Calculated properties

## Au2Ag3, (0001) film, about 12 Å thick ({111} on the underlying cubic axes), with Pd for the outermost Ag
TASK results
vacuum work function: 4.7 eV

## η-AuSn4(100) in Ccce, 13.1 Å thick film
DFT-PBEsol results
vacuum work function: 4.3 eV

## trigonal MnCu3Al6(11-20) in P3m1, 6.1 Å thick film
DFT-r2SCAN results
vacuum work function: 4.6 eV

## LaY3In2 in Pmc21, (110) surface, 4.7 Å film
DFT-HSE06 results
vacuum work function: 3.4 eV

## Pd(111), 17.9 Å thick film
DFT-PBEsol results
vacuum work function: 5.4 eV
expt.: work function = 5.67 eV ((111) face, from a review of measurements)

## rhombohedral NiAgCu3(11-20) in R3m, 7.8 Å thick film
r2SCAN+rVV10 results
vacuum work function: 4.3 eV

## monoclinic Nb2VC2(001) in C2/m, 11.0 Å thick film
optB88-vdW results
vacuum work function: 3.3 eV

## BaMgZnGa2 in I-4m2, (100) surface, 4.5 Å film
DFT-PBEsol results
vacuum work function: 2.8 eV